Relaxed structures from a DFT study of interstitial Li in InSb (F-43m)

They can include metastable forms and reference structures, such as a clean host or a free molecule. Learned potentials proposed many of the starting structures, and made any amorphous part.

A periodic cell (In27LiSb27, charge +1), relaxed in r2SCAN+rVV10:
55
Lattice="9.7811 0 -9.7811 0 9.7811 -9.7811 9.7811 9.7811 0" pbc="T T T"
Sb 14.667 14.644 -17.952
Sb 11.421 11.393 -17.946
Sb 17.914 17.895 -17.94
Sb 11.406 8.133 -14.676
Sb 8.145 11.399 -14.655
Sb 14.668 11.394 -14.697
Sb 11.379 14.632 -14.709
Sb 17.924 14.655 -14.688
Sb 14.681 17.934 -14.707
In 13.034 12.992 -13.058
In 6.548 6.508 -13.044
In 9.786 9.758 -13.048
Li 13.02 16.358 -13.043
Sb 11.404 4.883 -11.427
Sb 8.146 8.15 -11.413
Sb 14.667 8.13 -11.422
Sb 4.889 11.401 -11.416
Sb 11.402 11.393 -11.416
Sb 17.911 11.403 -11.45
Sb 8.145 14.65 -11.418
Sb 14.678 14.633 -11.401
Sb 11.378 17.943 -11.395
In 9.783 6.51 -9.802
In 6.513 9.771 -9.786
In 13.037 9.752 -9.804
In 19.495 9.811 -9.752
In 9.775 13.021 -9.791
In 6.548 3.214 -9.744
In 3.248 6.501 -9.749
Sb 8.141 4.909 -8.16
Sb 4.888 8.144 -8.157
Sb 11.395 8.149 -8.168
Sb 8.139 11.406 -8.166
Sb 14.634 11.399 -8.162
Sb 11.387 14.651 -8.155
In 6.549 0.034 -6.568
In 9.731 3.208 -6.574
In 13.031 6.502 -6.576
In 6.507 6.516 -6.514
In 3.249 9.755 -6.524
In 9.768 9.777 -6.542
In 6.516 13.029 -6.532
In 13.033 13.044 -6.519
In 9.78 16.29 -6.518
Sb 4.883 4.884 -4.896
Sb 8.144 8.153 -4.908
Sb 11.388 11.409 -4.914
In 3.247 0.031 -3.277
In 6.504 3.257 -3.266
In 3.256 6.508 -3.268
In 9.74 6.505 -3.275
In 6.498 9.756 -3.276
In 9.779 13.04 -3.271
In 3.249 3.252 -0.023
In 6.509 6.494 -0.019

A periodic cell (In27LiSb27, charge +1), relaxed in r2SCAN+rVV10 with forces of up to 0.23 eV/Å left:
55
Lattice="9.7811 0 -9.7811 0 9.7811 -9.7811 9.7811 9.7811 0" pbc="T T T"
Sb 11.363 11.408 -17.934
Sb 14.666 14.644 -17.948
Sb 17.912 17.903 -17.935
In 12.989 9.773 -16.312
In 13.08 16.295 -16.312
In 16.3 19.541 -16.31
Sb 11.381 8.131 -14.682
Sb 8.108 11.394 -14.654
Sb 14.669 11.375 -14.711
Sb 11.432 14.631 -14.652
Sb 17.919 14.65 -14.682
Sb 14.665 17.929 -14.669
In 9.76 9.756 -13.056
In 16.294 16.281 -13.062
In 12.986 6.5 -13.039
In 16.291 9.78 -13.048
In 13.085 12.973 -13.021
In 9.773 16.271 -13.013
Sb 14.68 8.102 -11.453
Sb 11.371 4.858 -11.412
Sb 8.109 8.15 -11.425
Sb 4.844 11.4 -11.406
Sb 11.381 11.392 -11.431
Sb 17.937 11.385 -11.423
Sb 8.122 14.637 -11.426
Sb 14.651 14.679 -11.421
Sb 11.394 17.924 -11.414
In 13.1 9.802 -9.866
In 13.004 3.248 -9.77
In 9.732 6.505 -9.824
In 6.488 9.778 -9.789
In 9.767 13.031 -9.791
In 16.253 12.987 -9.835
In 6.517 16.277 -9.787
In 13.01 16.288 -9.783
In 9.759 19.533 -9.773
Sb 8.069 4.865 -8.162
Sb 4.844 8.158 -8.168
Sb 11.441 8.153 -8.216
Sb 8.131 11.396 -8.176
Sb 11.388 14.655 -8.164
Sb 14.659 11.39 -8.144
Li 9.867 6.449 -6.679
In 9.794 9.8 -6.561
In 9.733 3.231 -6.503
In 6.426 6.534 -6.507
In 6.52 13.028 -6.532
In 13.019 13.036 -6.539
In 9.764 16.279 -6.527
Sb 4.841 4.874 -4.881
Sb 8.156 8.135 -4.909
Sb 11.411 11.395 -4.904
In 6.468 3.243 -3.257
In 13.022 9.764 -3.264
In 9.767 13.017 -3.286

A periodic cell (In27LiSb27, charge +1), relaxed in r2SCAN+rVV10:
55
Lattice="9.7811 0 -9.7811 0 9.7811 -9.7811 9.7811 9.7811 0" pbc="T T T"
Sb 11.409 11.406 -17.937
Sb 14.671 14.669 -17.915
Sb 17.934 17.933 -17.936
In 9.791 13.033 -16.307
In 19.554 16.303 -16.306
In 16.306 19.548 -16.306
Sb 11.416 8.141 -14.679
Sb 8.139 11.419 -14.683
Sb 14.67 11.424 -14.672
Sb 11.435 14.668 -14.674
Li 14.657 14.68 -14.658
Sb 17.908 14.671 -14.672
Sb 14.671 17.902 -14.674
In 9.783 9.786 -13.089
In 6.606 6.601 -12.958
In 12.969 12.96 -12.965
In 19.555 13.033 -13.038
In 9.793 16.302 -13.039
In 13.039 19.547 -13.039
Sb 11.419 4.881 -11.422
Sb 14.679 8.14 -11.419
Sb 8.209 8.207 -11.354
Sb 4.882 11.419 -11.427
Sb 11.366 11.361 -11.364
Sb 17.934 11.408 -11.409
Sb 8.145 14.676 -11.423
Sb 14.671 14.672 -11.435
Sb 11.409 17.933 -11.41
In 9.781 6.465 -9.78
In 6.474 9.788 -9.78
In 13.093 9.782 -9.781
In 3.256 13.032 -9.777
In 16.307 13.035 -9.788
In 9.782 13.082 -9.779
In 6.528 16.302 -9.775
In 13.038 16.305 -9.789
In 9.781 19.558 -9.782
Sb 11.356 8.203 -8.21
Sb 8.195 11.366 -8.194
Sb 8.142 4.881 -8.142
Sb 4.886 8.142 -8.146
Sb 14.68 11.421 -8.139
Sb 11.42 14.678 -8.143
In 12.962 6.597 -6.605
In 6.592 12.967 -6.592
In 3.264 3.264 -6.517
In 6.52 6.519 -6.517
In 3.255 9.781 -6.527
In 9.784 9.783 -6.474
Sb 4.89 4.894 -4.891
Sb 8.147 8.141 -4.885
Sb 11.423 11.42 -4.883
In 6.52 3.263 -3.264
In 3.262 6.519 -3.262
In 6.529 9.782 -3.255

A periodic cell (In27LiSb27, charge +1), relaxed in r2SCAN+rVV10 with forces of up to 0.26 eV/Å left:
55
Lattice="9.7811 0 -9.7811 0 9.7811 -9.7811 9.7811 9.7811 0" pbc="T T T"
Sb 11.384 11.477 -17.883
Sb 14.67 14.708 -17.907
Sb 17.906 17.966 -17.902
In 9.754 6.546 -16.287
In 16.284 13.066 -16.279
In 13.032 9.8 -16.242
Sb 11.378 8.171 -14.656
Sb 8.116 11.401 -14.655
Sb 11.395 14.691 -14.654
Sb 17.909 14.7 -14.658
Sb 14.637 17.936 -14.663
Sb 14.657 11.442 -14.644
In 9.754 3.29 -13.033
In 6.497 6.543 -13.032
In 13.013 6.552 -13.023
In 9.761 9.798 -13.014
In 16.266 9.803 -13.003
In 13.006 13.049 -13.019
Sb 11.381 4.914 -11.407
Sb 8.128 8.158 -11.402
Sb 14.638 8.171 -11.391
Sb 4.857 11.409 -11.417
Sb 11.382 11.425 -11.391
Sb 17.898 11.454 -11.405
Sb 8.093 14.666 -11.378
Sb 14.642 14.692 -11.417
Sb 11.318 17.912 -11.432
In 9.717 0.054 -9.752
In 13.045 3.338 -9.775
In 9.765 6.543 -9.769
In 16.283 6.567 -9.762
In 6.524 9.79 -9.763
In 13.009 9.796 -9.764
In 9.751 13.048 -9.768
In 16.25 13.06 -9.773
In 12.993 16.282 -9.787
Li 3.049 9.788 -9.71
Sb 8.114 4.907 -8.165
Sb 4.87 8.135 -8.131
Sb 11.379 8.169 -8.138
Sb 8.118 11.434 -8.132
Sb 14.633 11.428 -8.144
Sb 11.363 14.684 -8.136
In 9.7 3.321 -6.463
In 6.513 6.496 -6.474
In 13.008 6.542 -6.519
In 9.751 9.797 -6.518
In 16.249 9.801 -6.509
In 13.001 13.05 -6.522
Sb 4.83 4.897 -4.878
Sb 8.1 8.192 -4.884
Sb 11.362 11.435 -4.888
In 6.496 3.284 -3.277
In 9.672 6.483 -3.293
In 12.979 9.776 -3.29

A periodic cell (In27LiSb27, charge +1), relaxed in r2SCAN+rVV10 with forces of up to 0.11 eV/Å left:
55
Lattice="9.7811 0 -9.7811 0 9.7811 -9.7811 9.7811 9.7811 0" pbc="T T T"
Sb 14.598 14.742 -18.01
Sb 11.404 11.395 -17.925
Sb 17.947 17.933 -17.92
In 16.219 13.155 -16.404
In 6.532 9.776 -16.295
In 9.786 13.035 -16.299
In 13.029 16.314 -16.262
Sb 11.411 8.164 -14.681
Sb 8.156 11.41 -14.672
Sb 14.72 11.429 -14.681
Sb 17.944 14.642 -14.673
Sb 11.412 14.657 -14.667
Sb 14.686 17.93 -14.667
In 9.873 3.323 -12.964
In 16.221 9.698 -12.967
In 9.788 9.786 -13.043
In 6.527 13.03 -13.04
In 13.069 13.049 -13.034
In 9.795 16.297 -13.037
In 16.308 16.283 -13.039
In 13.038 19.545 -13.041
Sb 11.46 4.941 -11.353
Sb 14.615 8.097 -11.369
Sb 8.147 8.16 -11.426
Sb 4.9 11.393 -11.422
Sb 11.418 11.418 -11.424
Sb 17.939 11.398 -11.441
Sb 8.161 14.659 -11.421
Sb 14.682 14.674 -11.4
Sb 11.421 17.917 -11.41
In 3.274 6.521 -9.773
In 9.725 6.517 -9.778
In 6.53 9.776 -9.77
In 13.034 9.81 -9.772
In 3.257 12.979 -9.789
In 16.305 13.026 -9.793
In 9.81 13.055 -9.78
In 6.574 16.309 -9.79
In 9.792 19.543 -9.791
Sb 11.426 8.113 -8.188
Sb 8.141 4.868 -8.144
Sb 4.901 8.15 -8.149
Sb 8.149 11.437 -8.14
Sb 14.686 11.402 -8.146
Sb 11.432 14.672 -8.146
In 9.826 9.726 -6.586
In 0.017 6.507 -6.522
In 6.516 6.512 -6.524
In 3.284 9.782 -6.522
In 13.045 13.025 -6.523
Sb 4.899 4.87 -4.896
Sb 8.146 8.161 -4.887
Li 8.086 11.401 -4.884
Sb 11.397 11.399 -4.886
In 3.256 6.509 -3.311

A periodic cell (In64LiSb64, charge +1), relaxed in r2SCAN+rVV10:
129
Lattice="-13.0415 0 13.0415 0 13.0415 13.0415 -13.0415 13.0415 0" pbc="T T T"
In -0.045 0.044 0.041
In -3.265 3.261 0.004
In -6.487 6.485 0.038
In -9.784 9.78 0.047
In -3.265 0.003 3.26
In -6.518 3.261 3.262
In -0.009 3.26 3.26
In -9.782 6.523 3.269
In -3.263 6.516 3.259
In -13.044 9.783 3.27
In -6.522 9.78 3.27
In -9.784 13.039 3.269
Sb -4.892 4.891 4.891
Sb -8.152 8.151 4.894
Sb -11.412 11.41 4.894
Sb -14.674 14.668 4.89
In -6.486 0.04 6.481
In -9.782 3.271 6.521
In -3.262 3.259 6.516
In -13.044 6.523 6.521
In -6.521 6.522 6.522
In -0.041 6.483 6.481
In -16.297 9.782 6.523
In -9.782 9.781 6.524
In -3.268 9.782 6.522
In -13.044 13.04 6.52
In -6.522 13.04 6.521
In -9.785 16.292 6.519
Sb -11.413 8.151 8.15
Sb -8.151 11.412 8.149
Sb -11.412 14.667 8.149
Sb -8.152 4.894 8.151
Sb -4.893 8.152 8.15
Sb -14.67 11.41 8.151
Sb -17.929 14.675 8.161
Sb -14.677 17.925 8.16
In -9.784 0.047 9.779
In -13.043 3.271 9.78
In -6.523 3.269 9.78
In -16.298 6.524 9.781
In -9.783 6.524 9.78
In -3.269 6.521 9.778
In -19.521 9.78 9.784
In -13.04 9.781 9.781
In -6.524 9.782 9.78
In -0.045 9.78 9.78
In -16.294 13.04 9.78
In -9.782 13.038 9.78
In -3.27 13.041 9.781
In -13.04 16.293 9.78
In -6.523 16.294 9.78
In -9.782 19.516 9.778
Sb -11.413 4.894 11.409
Sb -14.671 8.152 11.409
Sb -8.151 8.152 11.408
Sb -17.926 11.42 11.419
Sb -11.412 11.411 11.41
Sb -4.894 11.411 11.409
Sb -21.185 14.678 11.419
Sb -14.672 14.67 11.413
Sb -8.151 14.668 11.409
Sb -17.933 17.933 11.412
Sb -11.418 17.922 11.419
Sb -14.678 21.181 11.418
In -9.785 3.268 13.037
In -13.045 6.521 13.039
In -6.524 6.523 13.038
In -16.294 9.781 13.04
In -9.783 9.78 13.037
In -3.269 9.78 13.037
In -19.559 13.045 13.047
In -13.04 13.04 13.04
In -6.522 13.04 13.04
In -16.303 16.302 13.039
In -9.779 16.292 13.04
In -13.045 19.555 13.045
Sb -14.674 4.891 14.669
Sb -17.928 8.162 14.676
Sb -11.413 8.15 14.666
Sb -21.184 11.418 14.68
Sb -14.672 11.415 14.671
Sb -8.152 11.41 14.667
Sb -24.443 14.677 14.678
Sb -17.932 14.675 14.672
Sb -11.414 14.671 14.67
Sb -4.894 14.671 14.671
Sb -21.192 17.932 14.667
Sb -14.675 17.929 14.672
Sb -8.162 17.927 14.678
Sb -17.933 21.19 14.669
Sb -11.424 21.183 14.681
Sb -14.68 24.442 14.676
In -9.786 6.519 16.29
In -13.041 9.781 16.292
In -6.524 9.78 16.292
In -16.303 13.043 16.3
In -9.781 13.04 16.291
In -19.567 16.303 16.3
In -13.041 16.303 16.3
In -16.303 19.563 16.299
Sb -14.679 8.162 17.924
Sb -17.932 11.415 17.931
Sb -11.421 11.42 17.922
Sb -21.19 14.67 17.931
Sb -14.674 14.675 17.928
Sb -8.165 14.678 17.926
Sb -24.446 17.926 17.925
Sb -17.932 17.93 17.925
Sb -11.416 17.933 17.932
Sb -21.186 21.18 17.92
Sb -14.676 21.191 17.931
Sb -17.931 24.441 17.927
In -9.784 9.777 19.513
In -13.047 13.047 19.556
In -16.304 16.304 19.56
In -19.56 19.556 19.556
Sb -14.678 11.421 21.183
Sb -17.932 14.672 21.188
Sb -11.422 14.681 21.183
Sb -21.185 17.922 21.18
Sb -14.675 17.934 21.189
Sb -24.473 21.17 21.171
Sb -17.93 21.184 21.183
Sb -21.175 24.47 21.169
Li -22.833 22.878 22.829
Sb -14.681 14.68 24.44
Sb -17.931 17.928 24.442
Sb -21.179 21.171 24.471
Sb -24.479 24.476 24.477

A periodic cell (In27LiSb27, charge +1), relaxed in r2SCAN+rVV10 with forces of up to 0.13 eV/Å left:
55
Lattice="9.7811 0 -9.7811 0 9.7811 -9.7811 9.7811 9.7811 0" pbc="T T T"
Sb 11.389 11.418 -17.951
Sb 17.904 17.912 -17.959
Sb 14.697 14.665 -17.933
In 9.811 6.554 -16.285
In 16.207 12.958 -16.195
Sb 11.422 8.161 -14.664
Sb 8.137 11.419 -14.687
Sb 11.401 14.671 -14.685
Sb 17.921 14.662 -14.694
Sb 14.666 17.932 -14.674
Sb 14.595 11.333 -14.636
In 9.727 9.757 -13.067
In 16.291 16.301 -13.051
In 6.527 13.037 -13.023
In 13.035 13.069 -13.045
In 9.791 16.301 -13.036
Sb 14.591 8.192 -11.497
Sb 11.439 11.344 -11.478
Sb 11.401 4.878 -11.403
Sb 8.137 8.141 -11.409
Sb 4.881 11.407 -11.423
Sb 17.927 11.416 -11.411
Sb 8.152 14.676 -11.376
Sb 14.677 14.665 -11.412
Sb 11.414 17.932 -11.416
In 16.206 6.614 -9.876
In 6.523 3.259 -9.777
In 9.775 6.518 -9.784
In 6.512 9.791 -9.793
In 13.037 9.778 -9.754
In 9.874 12.945 -9.847
In 3.271 13.031 -9.784
In 13.042 16.299 -9.796
Li 8.004 14.48 -8.284
Sb 8.147 4.893 -8.154
Sb 4.896 8.141 -8.167
Sb 11.402 8.142 -8.153
Sb 14.67 11.415 -8.155
Sb 11.398 14.66 -8.167
Sb 8.14 11.431 -8.142
In 3.229 9.756 -6.585
In 9.774 3.26 -6.527
In 6.515 6.515 -6.526
In 13.045 6.523 -6.52
In 9.787 9.778 -6.513
In 16.289 9.775 -6.522
In 13.034 13.032 -6.521
Sb 4.902 4.871 -4.902
Sb 8.154 8.133 -4.9
Sb 11.409 11.411 -4.891
In 3.236 6.456 -3.293
In 6.559 9.776 -3.268
In 13.036 9.776 -3.267
In 9.781 13.034 -3.265
In 9.776 9.768 -0.017

A periodic cell (In27LiSb27, charge +1), relaxed in HSE06:
55
Lattice="9.7811 0 -9.7811 0 9.7811 -9.7811 9.7811 9.7811 0" pbc="T T T"
Sb 14.667 14.644 -17.952
Sb 11.421 11.393 -17.946
Sb 17.914 17.895 -17.94
Sb 11.406 8.133 -14.676
Sb 8.145 11.399 -14.655
Sb 14.668 11.394 -14.697
Sb 11.379 14.632 -14.709
Sb 17.924 14.655 -14.688
Sb 14.681 17.934 -14.707
In 13.034 12.992 -13.058
In 6.548 6.508 -13.044
In 9.786 9.758 -13.048
Li 13.02 16.358 -13.043
Sb 11.404 4.883 -11.427
Sb 8.146 8.15 -11.413
Sb 14.667 8.13 -11.422
Sb 4.889 11.401 -11.416
Sb 11.402 11.393 -11.416
Sb 17.911 11.403 -11.45
Sb 8.145 14.65 -11.418
Sb 14.678 14.633 -11.401
Sb 11.378 17.943 -11.395
In 9.783 6.51 -9.802
In 6.513 9.771 -9.786
In 13.037 9.752 -9.804
In 19.495 9.811 -9.752
In 9.775 13.021 -9.791
In 6.548 3.214 -9.744
In 3.248 6.501 -9.749
Sb 8.141 4.909 -8.16
Sb 4.888 8.144 -8.157
Sb 11.395 8.149 -8.168
Sb 8.139 11.406 -8.166
Sb 14.634 11.399 -8.162
Sb 11.387 14.651 -8.155
In 6.549 0.034 -6.568
In 9.731 3.208 -6.574
In 13.031 6.502 -6.576
In 6.507 6.516 -6.514
In 3.249 9.755 -6.524
In 9.768 9.777 -6.542
In 6.516 13.029 -6.532
In 13.033 13.044 -6.519
In 9.78 16.29 -6.518
Sb 4.883 4.884 -4.896
Sb 8.144 8.153 -4.908
Sb 11.388 11.409 -4.914
In 3.247 0.031 -3.277
In 6.504 3.257 -3.266
In 3.256 6.508 -3.268
In 9.74 6.505 -3.275
In 6.498 9.756 -3.276
In 9.779 13.04 -3.271
In 3.249 3.252 -0.023
In 6.509 6.494 -0.019

A periodic cell (In27LiSb27, net moment 1 μB), relaxed in HSE06:
55
Lattice="9.7811 0 -9.7811 0 9.7811 -9.7811 9.7811 9.7811 0" pbc="T T T"
Sb 11.426 11.398 -17.942
Sb 14.67 14.648 -17.947
Sb 17.921 17.899 -17.939
Sb 11.408 8.135 -14.675
Sb 8.145 11.4 -14.655
Sb 14.67 11.397 -14.69
Sb 11.382 14.636 -14.703
Sb 17.93 14.656 -14.687
Sb 14.686 17.939 -14.705
In 9.78 9.757 -13.052
In 13.029 12.991 -13.057
In 16.327 16.286 -13.053
Li 13.026 16.358 -13.042
Sb 11.406 4.884 -11.425
Sb 14.667 8.132 -11.419
Sb 8.147 8.151 -11.411
Sb 4.89 11.402 -11.415
Sb 11.401 11.395 -11.413
Sb 17.916 11.402 -11.446
Sb 14.683 14.64 -11.4
Sb 8.146 14.652 -11.411
Sb 11.379 17.945 -11.394
In 9.78 6.509 -9.805
In 6.513 9.772 -9.786
In 13.031 9.752 -9.805
In 19.5 9.807 -9.755
In 9.773 13.02 -9.791
In 16.323 12.992 -9.756
In 13.026 16.284 -9.755
Sb 8.143 4.909 -8.16
Sb 4.89 8.148 -8.155
Sb 11.397 8.15 -8.165
Sb 8.144 11.407 -8.159
Sb 14.637 11.402 -8.161
Sb 11.394 14.654 -8.151
In 9.73 3.208 -6.574
In 13.026 6.5 -6.574
In 16.326 9.808 -6.575
In 6.503 6.512 -6.521
In 3.248 9.755 -6.525
In 9.766 9.772 -6.542
In 6.514 13.027 -6.533
In 13.029 13.039 -6.522
In 9.778 16.288 -6.523
Sb 4.884 4.884 -4.896
Sb 8.143 8.153 -4.906
Sb 11.391 11.41 -4.911
In 6.503 3.254 -3.268
In 3.254 6.506 -3.271
In 9.734 6.504 -3.276
In 6.495 9.755 -3.276
In 13.024 9.806 -3.28
In 9.775 13.036 -3.273
In 3.249 3.25 -0.026
In 6.504 6.493 -0.019

A periodic cell (In27LiSb27, charge +1), relaxed in DD-RSH-CAM:
55
Lattice="9.7811 0 -9.7811 0 9.7811 -9.7811 9.7811 9.7811 0" pbc="T T T"
Sb 14.667 14.644 -17.952
Sb 11.421 11.393 -17.946
Sb 17.914 17.895 -17.94
Sb 11.406 8.133 -14.676
Sb 8.145 11.399 -14.655
Sb 14.668 11.394 -14.697
Sb 11.379 14.632 -14.709
Sb 17.924 14.655 -14.688
Sb 14.681 17.934 -14.707
In 13.034 12.992 -13.058
In 6.548 6.508 -13.044
In 9.786 9.758 -13.048
Li 13.02 16.358 -13.043
Sb 11.404 4.883 -11.427
Sb 8.146 8.15 -11.413
Sb 14.667 8.13 -11.422
Sb 4.889 11.401 -11.416
Sb 11.402 11.393 -11.416
Sb 17.911 11.403 -11.45
Sb 8.145 14.65 -11.418
Sb 14.678 14.633 -11.401
Sb 11.378 17.943 -11.395
In 9.783 6.51 -9.802
In 6.513 9.771 -9.786
In 13.037 9.752 -9.804
In 19.495 9.811 -9.752
In 9.775 13.021 -9.791
In 6.548 3.214 -9.744
In 3.248 6.501 -9.749
Sb 8.141 4.909 -8.16
Sb 4.888 8.144 -8.157
Sb 11.395 8.149 -8.168
Sb 8.139 11.406 -8.166
Sb 14.634 11.399 -8.162
Sb 11.387 14.651 -8.155
In 6.549 0.034 -6.568
In 9.731 3.208 -6.574
In 13.031 6.502 -6.576
In 6.507 6.516 -6.514
In 3.249 9.755 -6.524
In 9.768 9.777 -6.542
In 6.516 13.029 -6.532
In 13.033 13.044 -6.519
In 9.78 16.29 -6.518
Sb 4.883 4.884 -4.896
Sb 8.144 8.153 -4.908
Sb 11.388 11.409 -4.914
In 3.247 0.031 -3.277
In 6.504 3.257 -3.266
In 3.256 6.508 -3.268
In 9.74 6.505 -3.275
In 6.498 9.756 -3.276
In 9.779 13.04 -3.271
In 3.249 3.252 -0.023
In 6.509 6.494 -0.019

A periodic cell (In27LiSb27, net moment 1 μB), relaxed in DD-RSH-CAM:
55
Lattice="9.7811 0 -9.7811 0 9.7811 -9.7811 9.7811 9.7811 0" pbc="T T T"
Sb 11.426 11.398 -17.942
Sb 14.67 14.648 -17.947
Sb 17.921 17.899 -17.939
Sb 11.408 8.135 -14.675
Sb 8.145 11.4 -14.655
Sb 14.67 11.397 -14.69
Sb 11.382 14.636 -14.703
Sb 17.93 14.656 -14.687
Sb 14.686 17.939 -14.705
In 9.78 9.757 -13.052
In 13.029 12.991 -13.057
In 16.327 16.286 -13.053
Li 13.026 16.358 -13.042
Sb 11.406 4.884 -11.425
Sb 14.667 8.132 -11.419
Sb 8.147 8.151 -11.411
Sb 4.89 11.402 -11.415
Sb 11.401 11.395 -11.413
Sb 17.916 11.402 -11.446
Sb 14.683 14.64 -11.4
Sb 8.146 14.652 -11.411
Sb 11.379 17.945 -11.394
In 9.78 6.509 -9.805
In 6.513 9.772 -9.786
In 13.031 9.752 -9.805
In 19.5 9.807 -9.755
In 9.773 13.02 -9.791
In 16.323 12.992 -9.756
In 13.026 16.284 -9.755
Sb 8.143 4.909 -8.16
Sb 4.89 8.148 -8.155
Sb 11.397 8.15 -8.165
Sb 8.144 11.407 -8.159
Sb 14.637 11.402 -8.161
Sb 11.394 14.654 -8.151
In 9.73 3.208 -6.574
In 13.026 6.5 -6.574
In 16.326 9.808 -6.575
In 6.503 6.512 -6.521
In 3.248 9.755 -6.525
In 9.766 9.772 -6.542
In 6.514 13.027 -6.533
In 13.029 13.039 -6.522
In 9.778 16.288 -6.523
Sb 4.884 4.884 -4.896
Sb 8.143 8.153 -4.906
Sb 11.391 11.41 -4.911
In 6.503 3.254 -3.268
In 3.254 6.506 -3.271
In 9.734 6.504 -3.276
In 6.495 9.755 -3.276
In 13.024 9.806 -3.28
In 9.775 13.036 -3.273
In 3.249 3.25 -0.026
In 6.504 6.493 -0.019
